[DFT-PBE] orthorhombic nickel chromate (NiCrO4) [Cmcm, #63], +1% uniaxial deformation along [100]: computed band-gap energy = 0.44 eV
[DFT-PBE] orthorhombic PtRu2Pd3Si3 [Amm2, #38], +2% (001) biaxial strain: computed band-gap energy = 0.00 eV
[GW (G₀W₀@PBE)] β-tin monosulfide [Cmcm, #63]: computed band-gap energy = 0.66 eV; vs experimental value: SnS (orthorhombic (GeS-type, Pnma)): band gap 1.16 eV (single crystal, 20 K, x-polarised optical absorption)
[DFT (LDA)] wurtzite gallium nitride: computed band-gap energy = 2.13 eV; vs experimental value: band gap 3.44 eV (hexagonal, 298 K)
[DFT-PBEsol] PbZrO3 [I4/m], on the lattice of PbTiO3: computed band-gap energy = 1.88 eV
[MS2] GeSSe, two-dimensional crystal: computed band-gap energy = 0.44 eV
[HSE06@PBE] monoclinic GeSiN2O [Cc, #9], -1.5% (010) biaxial strain: computed band-gap energy = 5.61 eV
[DFT (LDA)] InSb3Se2Te4 [Cm], on the lattice of BiSb3Se2Te4: computed band-gap energy = 0.00 eV
[rVV10] hexagonal WNbS2Se2 [P-6m2, #187], +3% (0001) biaxial strain: computed band-gap energy = 0.00 eV
[AM05] monoclinic ordered Si1.5Ge1.5N4 [Pm, #6], +2.25% (010) biaxial strain: computed band-gap energy = 2.71 eV
[HSE06@PBE] tetragonal hafnium germanate (HfGeO4) [P-4m2, #115]: computed band-gap energy = 2.37 eV
[DFT-PBE] tetragonal AlCuPtRu2 [I4mm, #107]: computed band-gap energy = 0.00 eV
[HSE06@PBE] tetragonal BiInCs2BrCl5 [I4mm, #107]: computed band-gap energy = 1.91 eV
[DFT-HSE06] Co3InSnS2 [R-3m]: computed band-gap energy = 0.93 eV
[LDA+U] tetragonal CuGe2Zn3O6 [P4mm, #99]: computed band-gap energy = 0.00 eV
[HSE03] orthorhombic titanium orthosilicate (TiSiO4) [Cmmm, #65], -0.75% (010) biaxial strain: computed band-gap energy = 2.40 eV
[DFT-PBEsol] tetragonal NbHfSi2O8 [I-4, #82]: computed band-gap energy = 0.00 eV
[DFT-PBE] tetragonal RuCuBaAs2 [I-4m2, #119], +1.5% biaxial strain parallel to (001), zero out-of-plane strain: computed band-gap energy = 0.00 eV
[optB88-vdW] orthorhombic Ta3HfO8 [Immm, #71], pressure: 3 GPa: computed band-gap energy = 0.00 eV
[GW (G₀W₀@PBE)] monoclinic PtHfS4 [P2/m, #10], -0.8% uniaxial deformation along [001] (remark: doubtful: the step to a band edge, which was taken from another method's bands, may not hold here): computed band-gap energy = 1.34 eV
[HSE06@PBE] orthorhombic SnPbCs2Br5Cl [Amm2, #38]: computed band-gap energy = 1.26 eV
[HSE06@PBE] cubic Mg3AsH3 [Pm-3m, #221]: computed band-gap energy = 2.79 eV
[DFT (LDA)] rutile-type ZrO2 [P42/mnm]: computed band-gap energy = 3.64 eV; vs experimental value: ZrO2 (P21/c): band gap 5.5 eV
[r2SCAN0] tetragonal Sr6GeN2S [P4/mmm, #123]: computed band-gap energy = 1.45 eV